First-principles data

Formula  Space group  Case  Method  Remark  Result  measured
monoclinic HfO2  -  -  r2SCAN+rVV10  -  average volume per atom 11 Å³/atom  volume = 11.53 Å³/atom (diffraction)
Mg2CdZnSe4  P4/mmm  -1.5% biaxial strain in the (110) plane  GGA-PBEsol  -  E(ε) − E(0) 3.869 meV per atom; direction-averaged in-plane stress σ_ip (positive for tension) -2.090 GPa  -
MgAg2Al  Fm-3m  -  PBEsol+D3(BJ)  -  average DOS within approximately ±0.2 eV of the Fermi level 0.199 states/eV per atom; average electron speed at the Fermi level 13.26 10⁵ m/s  -
Al3As2Sb  Cm  -  GGA-PBEsol  -  calculated VBM–CBM gap 0.9 eV  -
antifluorite K2Se  -  (001) biaxial strain, ε = +3%  PBEsol+SOC  doubtful  hole effective mass (harmonic mean over directions) 2.774 mₑ  -
ordered BaZr0.5Ti0.5O3  Fm-3m  -  BLYP  -  calculated VBM–CBM gap 2.2 eV  BaZr0.5Ti0.5O3 (alloy, Pm-3m): band gap = 3.3 eV (diffuse reflectance)
Ag2Cu3PdSn2  Pm  -  GGA-PBEsol  -  average volume per atom 16 Å³/atom  -
CoSnH3  Cmcm  at 4 GPa  r2SCAN+rVV10  -  average volume per atom 9 Å³/atom  -
ordered SnCd0.5Zn0.5O2  P4/mmm  -  LDA  -  bulk elastic modulus 140 GPa  -
CuGaS2  P4/mmm  -  PBE+D3(BJ)  -  elastic stiffness c13 70.52 GPa; elastic stiffness c33 184.1 GPa; elastic stiffness c44 49.52 GPa; Poisson's ratio (Voigt–Reuss–Hill average) 0.290; polycrystalline longitudinal sound velocity 5.684 km s⁻¹; polycrystalline transverse sound velocity 3.091 km s⁻¹  -
body-centered cubic Ti  -  under 6 GPa  GFN1-xTB (tight binding)  -  average volume per atom 17 Å³/atom  Ti (Im-3m) at ambient pressure: volume = 17.68 Å³/atom (298 K, diffraction)
YAlO3  R3m  -  GGA-PBEsol  -  G_H 79.66 GPa; Hill Young's modulus E_H 208.5 GPa; elastic stiffness c11 256.5 GPa; elastic stiffness c12 125.1 GPa; elastic stiffness c13 145.0 GPa  -
ordered Ge0.25Si0.75  P2/m  (100) biaxial strain, ε = -2.4%  Tersoff (force field)  -  lowest optical phonon frequency at Γ (imaginary shown as negative) 137.7 cm^-1  -
CuAlTe2  I-42d  uniaxially strained by -2.4% along [110]  GGA-PBE  -  cell parameter a 6.020 angstrom; c lattice constant 12.26 angstrom; ρ_calc 5.168 g/cm³; average distance from each atom to its closest neighbor 2.602 angstrom; minimum distance from Al to its nearest neighbors 2.650 angstrom; longest center-to-vertex distance in the Al coordination polyhedron 2.662 angstrom  unstrained CuAlTe2 (I-42d): a = 5.93 Å; unstrained CuAlTe2 (chalcopyrite, I-42d): density = 5.5 g/cm³
Zn4InGaO7  P6_3/mmc  (0001) biaxial strain, ε = +2.4%  HSE03  -  calculated E_g (direct) 2.343 eV  -
ordered In0.4Ga0.2Al0.4Sb  R3m  uniaxially strained by +1% along [1-100]  GGA-PBE  -  cell parameter a 4.547 angstrom; c lattice constant 55.32 angstrom; ρ_calc 4.872 g/cm³; average distance from each atom to its closest neighbor 2.730 angstrom; minimum distance from Ga to its nearest neighbors 2.692 angstrom; longest center-to-vertex distance in the Ga coordination polyhedron 2.754 angstrom  -